Calculated properties

KCO2F (I4_1cd)
functional: r2SCAN meta-GGA
calculated electronic band gap: 6.44 eV

PtI3Cl (P-1)
functional: HSE06 hybrid DFT
calculated electronic band gap: 0.98 eV

NaCd2InS4 (Cm)
functional: HSE06 hybrid DFT
calculated electronic band gap: 2.27 eV

K2PbSnTe4 (I-42m)
functional: HSE06 hybrid DFT
calculated electronic band gap: 0.98 eV

CsI (Fm-3m)
functional: DD-RSH-CAM with spin-orbit coupling
calculated electronic band gap: 6.44 eV
observed: CsI (B2 (CsCl type), Pm-3m): band gap = 6.4 eV (at zero pressure)

C15 NpFe2 (Fd-3m)
functional: DFT (PBE)
calculated electronic band gap: 0.00 eV

ilmenite-type CaPbO3 (R-3)
functional: r²SCANh
calculated electronic band gap: 2.79 eV

RbAu3Te2 (P-3m1)
functional: HSE06 hybrid DFT
calculated electronic band gap: 1.85 eV

CsLaHf2S6 (C2/m)
functional: HSE06 hybrid DFT
calculated electronic band gap: 2.96 eV

LiLaSiS4 (Ama2)
functional: r2SCAN meta-GGA
calculated electronic band gap: 2.90 eV
observed: band gap = 3.71 eV

Tl2O3 (Fddd)
functional: HSE06 hybrid DFT
calculated electronic band gap: 0.54 eV
observed: Tl2O3 (Ia-3): band gap = 1.4 eV

NOI (Pnma)
functional: HSE06 hybrid DFT
calculated electronic band gap: 2.00 eV